In experiments on MgBiVO5 (P21/c), a = 5.305 Å (single crystal, single-crystal X-ray diffraction, on the paper's own axes). In experiments on unstrained MgBiVO5 (P21/c), the density is 5.455 g/cm³ (powder, calculated from X-ray cell, X-ray diffraction). With PBEsol, we obtain for monoclinic MgBiVO$_{5}$ (P2$_{1}$/c, no. 14) (+0.8% biaxial strain in the (001) plane) an a-axis length of 5.356 Å, a unit cell dimension b of 11.63 Å, a length of lattice vector c of 7.828 Å, a mass density of 5.398 g/cc, an average nearest-neighbor distance ⟨d$_{NN}$⟩ of 1.854 Å and a shortest V–neighbor distance in the first coordination shell of 1.691 Å. With r2SCAN+D4, we obtain for trigonal ordered LiGaS$_{0.5}$Se$_{1.5}$ (P3m1, no. 156) a calculated E$_{g}$ of 0.00 eV. With PBE, we obtain for Ba3N (P63/mcm) (+1% uniaxial strain along [0001]) a near-Fermi-level density of states (DOS, window half-width ≈ 0.2 eV) of 0.782 states/eV per atom, an E$_{strained}$ − E$_{unstrained}$ of 0.638 meV/atom and a uniaxial stress (+ tensile, − compressive) of 0.493 GPa. Calculations on C54 titanium disilicide (Fddd, no. 70) (+1% uniaxial strain along [001]) with PBE yield a near-Fermi-level density of states (DOS, window half-width ≈ 0.2 eV) of 0.380 states/eV per atom and a uniaxial stress (+ tensile, − compressive) of 3.741 GPa. With EAM (force field), we obtain for β′-MgAg (-0.75% biaxial strain in the (111) plane) a lowest optical-branch frequency at the BZ center (negative for an imaginary mode) of 232.8 cm-1. With r²SCAN, we obtain for trigonal TaWAl$_{10}$ (P312, no. 149) (-1.2% uniaxial strain along [11-20]) an E$_{strained}$ − E$_{unstrained}$ of 1.480 meV/atom and a uniaxial stress (+ tensile, − compressive) of -2.576 GPa. With PET-OMat-S (machine-learned potential), we obtain for CaCu5-type LaCo5 (P6/mmm) (-0.8% biaxial strain in the (11-20) plane) an E$_{strained}$ − E$_{unstrained}$ of 0.767 meV/atom and a mean in-plane stress σ$_{∥}$ (positive = tensile) of -1.144 GPa. With PBE, we obtain for ZrSnS2Se2 (C2) (+3% uniaxial strain along [010]) an E$_{strained}$ − E$_{unstrained}$ of 0.974 meV/atom and a uniaxial stress (+ tensile, − compressive) of 0.299 GPa.